We ran GGA-PBE on Pr2LaMn5Ge (space group #74) and found that its volume is 21.4 Å^3/atom.
We ran GGA-PBEsol on RuRhTi2 (space group #123) and found that its calculated band gap is 0.00 eV.
When 2H-MoTe2 (space group #194) (+1.5% uniaxial strain along [11-20], other dimensions held) is calculated with GLLB-SC, the calculated minimum direct energy gap is 1.293 eV. Experimentally, unstrained MoTe2 (P63/mmc) has a smallest direct gap of 1.03 eV (room-temperature photoluminescence).
We ran PET-OMat-S (machine-learned potential) on Be3CaO4 (space group I-42m) and found that its single-crystal elastic constant C44 is 51.23 GPa, its ν_VRH is 0.366, its longitudinal sound velocity vl (polycrystalline) is 8.031 km s⁻¹, its aggregate shear-wave velocity VS is 3.688 km s⁻¹ and its elastic-constant Debye temperature TD is 595.2 K.
We ran GGA-PBEsol on Fe2CoPd2Ni3 (space group #12) (+1.6% biaxial strain in the (010) plane) and found that its longest Pd bond length in the first coordination shell is 2.589 angstrom.
When Cr2SeTe (space group #164) is calculated with GGA-PBE (remark: doubtful), the density of electronic states g(E) within roughly 0.2 eV on either side of the Fermi level is 0.559 states/eV per atom and the spin polarization P close to the Fermi level is 48.41 %.
We ran GGA-PBE on SnGeO4 (space group P-421m) and found that its E_f is -1.59 eV/atom.
When Cr3Fe3Ni2C2 (space group #115) (+1.6% uniaxial strain along [110], other dimensions held) is calculated with GGA-PBEsol (remark: doubtful), the density of electronic states g(E) within roughly 0.2 eV on either side of the Fermi level is 1.074 states/eV per atom, the spin polarization P close to the Fermi level is -21.66 %, the maximum site-projected spin moment is 1.722 Bohr magnetons, the strain energy is 2.625 meV/atom and the stress along the uniaxial loading direction (positive for tension) is 5.470 GPa.
We ran PBE+U on Zn2Ta2VO8 (space group #15) and found that its net magnetization is 0.00 Bohr magnetons per atom.
When hcp Rh (space group #194) (+2.4% uniaxial strain along [11-20], other dimensions held) is calculated with GGA-PBE (remark: without LO-TO splitting), the highest phonon wavenumber at q = 0 (without LO–TO splitting) is 227 1/cm.
We ran HSE03 on LaCuOSe (space group #129) (+2% biaxial strain in the (001) plane) and found that its calculated minimum direct energy gap is 2.447 eV. In experiments on unstrained LaCuOSe (P4/nmm), the band gap is 2.8 eV (powder, diffuse reflectance absorption edge).
When MnFe4Co3 (space group #35) is calculated with r²SCAN (remark: doubtful: it includes the strain energy of another functional's geometry), the E_f is -0.05 eV/atom.
We ran GGA-PBE on α-Si3N4 (+2.4% uniaxial strain along [0001]) and found that its a is 7.768 angstrom, its c lattice constant is 5.796 angstrom, its volumetric mass density is 3.076 g/cm3, its mean NN distance is 1.745 angstrom, its shortest Si nearest-neighbour distance is 1.738 angstrom and its longest Si bond length in the first coordination shell is 1.775 angstrom. Experiment gives unstrained Si3N4 (α, P31c) a density of 3.18 g/cm³ (ceramic, sintered). Experiment gives unstrained Si3N4 (α, hexagonal, P31c) a = 7.8 Å.
When NbTi3O8 (space group #25) (+4.5% biaxial strain in the (100) plane) is calculated with r²SCAN, the volume is 18.5 Å^3/atom.
When In3Ga5Se6S2 (space group #156) is calculated with rev-vdW-DF2, the harmonic average of the effective mass of holes over crystal directions is 0.202 m_e.
We ran rigid-ion Morse (force field) on Si2GeO6 (space group #21) (+2.4% uniaxial strain along [100], other dimensions held) and found that its strain energy is 4.938 meV/atom and its stress along the uniaxial loading direction (positive for tension) is 4.388 GPa.
We ran rSCAN on Ca2ScNbO6 (space group #123) (on the lattice of Sr2ScNbO6) (remark: doubtful) and found that its CBM effective mass is 0.45 m_e.
We ran vdW-DF-cx on Sn3TeSSe4 (space group #8) (on the lattice of Pt3TeSSe4) and found that its density of electronic states g(E) within roughly 0.2 eV on either side of the Fermi level is 0.275 states/eV per atom.
We ran PET-OMat-S (machine-learned potential) on CsMn2P2 (space group #139) (-2.25% biaxial strain in the (110) plane) and found that its volume is 20.8 Å^3/atom. In the lab, unstrained CsMn2P2 (I4/mmm) shows a volume of 23.87 Å³/atom (diffraction).
We ran GGA-PBEsol on VCoB2 (space group #119) and found that its volume is 8.2 Å^3/atom.
When a freestanding sheet of Hf3ZrSe8 (+1.5% uniaxial strain along a shortest lattice vector) is calculated with HSE03, the valence band maximum below the vacuum level is 6.02 eV.
We ran LDA on monoclinic WP2 (+2.4% uniaxial strain along [001], other dimensions held) and found that its calculated band gap is 0.00 eV. Experimentally, unstrained WP2 (Cmc21) has a band gap of 0 eV (a metal, no gap).
When BiYO2Te (space group #107) (+2.4% uniaxial strain along [100], other dimensions held) is calculated with optB88-vdW, the calculated minimum direct energy gap is 1.323 eV.
When GeSc2SeTe3 (space group #44) (at 3 GPa) is calculated with GGA-PBEsol, the volume is 25.3 Å^3/atom.